{"compound": "InGaS2", "space_group": "I4/mcm", "method": "DFT-PBEsol", "remark": "without LO-TO splitting", "top optical phonon [cm⁻¹]": 386}
{"compound": "cubic Ru-Mn-Ga compound Ru2MnGa", "space_group": "#225", "system": "on the lattice of Co2MnGa", "method": "DFT-PBEsol", "remark": "without LO-TO splitting", "top optical phonon [cm⁻¹]": 321}
{"compound": "monoclinic CsKSb2O4", "space_group": "#5", "method": "DFT-r2SCAN", "remark": "without LO-TO splitting", "top optical phonon [cm⁻¹]": 623}
{"compound": "MgVO3", "space_group": "Cmcm", "method": "DFT-HSE06", "remark": "without LO-TO splitting", "top optical phonon [cm⁻¹]": 1021}
{"compound": "monoclinic magnesium lead iodide MgPb2I6", "space_group": "#12", "system": "+1.5% uniaxial strain along [010]", "method": "rVV10", "remark": "without LO-TO splitting", "top optical phonon [cm⁻¹]": 194}
{"compound": "tetragonal Ca-Sc-Ta-Ir compound CaScTaIr2", "space_group": "#119", "method": "DFT-PBEsol", "remark": "without LO-TO splitting", "top optical phonon [cm⁻¹]": 285}
{"compound": "TiPb2O6", "space_group": "P-31m", "method": "DFT-PBEsol", "remark": "without LO-TO splitting", "top optical phonon [cm⁻¹]": 641}
{"compound": "ThCr2Si2-type LaCo2P2", "system": "at 6 GPa", "method": "DFT-r2SCAN", "remark": "without LO-TO splitting", "top optical phonon [cm⁻¹]": 395, "measured": "LaCo2P2 (I4/mmm) at ambient pressure: highest zone-centre phonon 347.6 cm⁻¹ (single crystal, Raman)"}
{"compound": "Cr3Si", "space_group": "Pm-3n", "system": "-3% biaxial strain in the (111) plane, other dimensions held", "method": "DFT-r2SCAN", "remark": "without LO-TO splitting", "top optical phonon [cm⁻¹]": 479}
{"compound": "rhombohedral CoNiGeSi3", "space_group": "#160", "method": "DFT-HSE06", "remark": "without LO-TO splitting", "top optical phonon [cm⁻¹]": 387}
{"compound": "cubic indium phosphide InP", "space_group": "#225", "system": "on the lattice of ScP", "method": "DFT-PBEsol", "remark": "without LO-TO splitting", "top optical phonon [cm⁻¹]": 239, "measured": "unstrained InP (zincblende, F-43m): highest zone-centre phonon 308.2 cm⁻¹ (4.2 K, quoted from earlier work)"}
{"compound": "tetragonal Sc-Mg-Pt-Al compound ScMgPt2Al", "space_group": "#119", "method": "DFT-PBEsol", "remark": "without LO-TO splitting", "top optical phonon [cm⁻¹]": 411}
{"compound": "tetragonal silver thallium iodide AgTlI2", "space_group": "#140", "method": "DFT-r2SCAN", "remark": "without LO-TO splitting", "top optical phonon [cm⁻¹]": 127}
{"compound": "stannite Cu2HgSiTe4", "space_group": "#121", "system": "+1.6% uniaxial strain along [100]", "method": "DFT-PBEsol", "remark": "without LO-TO splitting", "top optical phonon [cm⁻¹]": 345}
{"compound": "tetragonal V-Pd compound V8Pd", "space_group": "#139", "system": "at 3 GPa", "method": "MEAM (force field)", "remark": "without LO-TO splitting", "top optical phonon [cm⁻¹]": 269}
{"compound": "tetragonal strontium iron cobalt silicide SrFeCoSi2", "space_group": "#119", "system": "+2.25% biaxial strain in the (001) plane, other dimensions held", "method": "DFT-r2SCAN", "remark": "without LO-TO splitting", "top optical phonon [cm⁻¹]": 397}